NbSSe (No. 160), isolated sheet, 1 layer thick / DFT (LDA) (remark: doubtful: it includes the strain energy of another functional's geometry) / ΔHf -1.04 eV per atom
GeSn4SiN8 (No. 6) / PET-OMat-S (machine-learned potential) / bulk modulus 128 GPa
IrPdSi2 (No. 31), zinc substitutional on palladium, x_Zn = 12.5% / DFT-PBEsol / a 3.518 Å / unit cell dimension b 5.432 Å / unit-cell edge length c 5.999 Å / average of the 10 shortest interatomic distances from the doping site 2.636 Å / lattice volume change on a per-atom basis 0.127 %
MoSeTe, isolated sheet / DFT-r2SCAN / a 3.382 Å / unit cell dimension b 6.136 Å / vertical distance between the top and bottom atoms 3.905 Å
indium monoantimonide (No. 156), tin substitutional on indium, sublattice concentration 1/18 / DFT-PBE (remark: doubtful: it includes the strain energy of another functional's geometry) / substitution energy E_sub 0.51 eV
sanmartinite (zinc tungsten oxide), (001) facet, slab thickness = 10.0 Å / DFT-PBE / E_vac − E_CBM 4.52 eV
orthorhombic GeS (Pnma), sheet, 2 layers / TPSS / theoretical bandgap 1.55 eV; vs lab value: GeS (Pnma): band gap = 1.6 eV (nanostructure, 60 layers, absorption edge)
Hg2SeTe (No. 160), zinc substitutional on mercury (next to 1 Se and 3 Te), sublattice concentration 1/14 / PBE0 / theoretical largest energy gap near the Fermi level 1.020 eV / theoretical E_gap (HOMO-LUMO) 1.020 eV
NaLiAl2Si4O12 (No. 5) / DFT-PBEsol / average distance from Na to its 6 nearest neighbors 2.332 Å / average distance from Li to its 6 nearest neighbors 2.274 Å
C15 MgZn2, lithium substitutional on zinc, sublattice concentration 1/16 / DFT-PBE / a 7.383 Å / average of the 6 shortest interatomic distances from the doping site 2.597 Å / lattice volume change on a per-atom basis -0.072 %
Zn4SeS3 (No. 215) / DFT-PBEsol (remark: doubtful: it includes the strain energy of another functional's geometry) / ZnS–ZnSe mixing energy (F-43m endmembers as reference) 7.694 meV/atom
nickel monosilicide(100) surface (No. 59), slab thickness = 7.4 Å / vdW-DF-C09 / theoretical bandgap 0.00 eV; vs lab value: bulk NiSi (Pnma): band gap = 0 eV (metallic, no gap)
CaMgAsBr (No. 25) / DFT-PBE / a 4.590 Å / unit cell dimension b 4.758 Å / unit-cell edge length c 6.133 Å
hexagonal GaTe (P63/mmc), sheet, 2 layers / PBE+D3(BJ) / E_vac − E_CBM 4.06 eV
NiPd(11-20) surface (No. 166), slab thickness = 7.9 Å / DFT-PBE / WF 4.67 eV
TiNiGe2 (Pmn21), (100) surface, 9.8 Å film / DFT-PBE / γ_surf 1.06 J m⁻²
SiGe (No. 15) / GFN1-xTB (tight binding) / theoretical largest energy gap near the Fermi level 0.297 eV / theoretical E_gap (HOMO-LUMO) 0.297 eV; vs lab value: Si0.5Ge0.5 (alloy, amorphous): optical gap = 1.43 eV (film, hydrogenated a-Si,Ge:H, about 50 at.% Ge, magnetron sputtered, Tauc plot)
hafnium(IV) chloride (No. 2), neutral hafnium-site vacancy, chlorine-rich, 30 atoms/cell / PBE+D3(BJ) / E_f 0.72 eV
Sb2Se2Te (No. 166), isolated sheet, 3-layer slab / r2SCAN+D4 / E_vac − E_CBM 4.59 eV
InGaS2 (No. 160) / PET-OMAD-S+D3(BJ) (machine-learned potential) / G_Hill 18.84 GPa / Hill-averaged Young's modulus 48.80 GPa / second-order elastic constant C11 88.09 GPa / second-order elastic constant C12 33.94 GPa / second-order elastic constant C13 18.66 GPa / second-order elastic constant C33 54.16 GPa
SrHg (Pm-3m), (110) surface, 5.7 Å film / RPBE / γ_surf 0.67 J m⁻²
BaAlSiH (No. 156), tin substitutional on aluminum, (0001) biaxial strain ε∥ = +0.5% (ordered-cell indexing), 1 of 9 sublattice sites / PBE+rVV10L (remark: doubtful: it includes the strain energy of another functional's geometry) / substitution energy E_sub 0.76 eV
HfZrS4 (P2/m) / PBE+D3(BJ) / a 5.737 Å / unit cell dimension b 3.615 Å / unit-cell edge length c 6.263 Å / ρ 5.087 g/cm3 / mean nearest-neighbor separation 2.539 Å / average distance from Hf to its 6 nearest neighbors 2.537 Å
NbMo3S8 (No. 187), neutral native sulfur interstitial, 36-atom supercell, referenced to the pure elements / PET-OMat-S (machine-learned potential) (remark: doubtful: it includes the strain energy of another functional's geometry) / E_f 2.69 eV
Ni2SbTe2 (No. 194), neutral tellurium-site vacancy, supercell size: 30 atoms / DFT (LDA) / DOS within ~0.4 eV of EF 0.580 states/eV per atom
indium(II) selenide (No. 160), isolated sheet, 1 layer thick / PBE+D3 / E_vac − E_CBM 4.31 eV; vs lab value: InSe (layered, R3m): electron affinity = 4.45 eV (few layers)
LiAgSe (No. 4), neutral antisite silver on the lithium sublattice (4-fold site), supercell size: 24 atoms / DFT-PBEsol / theoretical E_gap (HOMO-LUMO) 0.149 eV
dilithium cuprate (No. 71) / DFT-PBE / highest spin moment of any atom 0.549 μ_B; vs lab value: ordered moment = 0.963 μB (orthorhombic Immm, single crystal, for Cu, 2 K, single-crystal neutron diffraction)
CoFe(010) surface (No. 11), slab thickness = 16.0 Å / PW91 / DOS within ~0.2 eV of EF 0.983 states/eV per atom / DOS spin polarization near EF -70.52 % / highest spin moment of any atom 2.740 μ_B
NbWS2Se2 (No. 187), neutral niobium-site vacancy, supercell size: 24 atoms / GFN1-xTB (tight binding) / DOS within ~0.4 eV of EF 0.575 states/eV per atom
MoSn2 (P6222) / PET-OMAD-S (machine-learned potential) / ΔHf 0.10 eV per atom
α-titanous chloride, isolated sheet, 1 layer thick / r2SCAN+rVV10 / E_vac − E_CBM 5.27 eV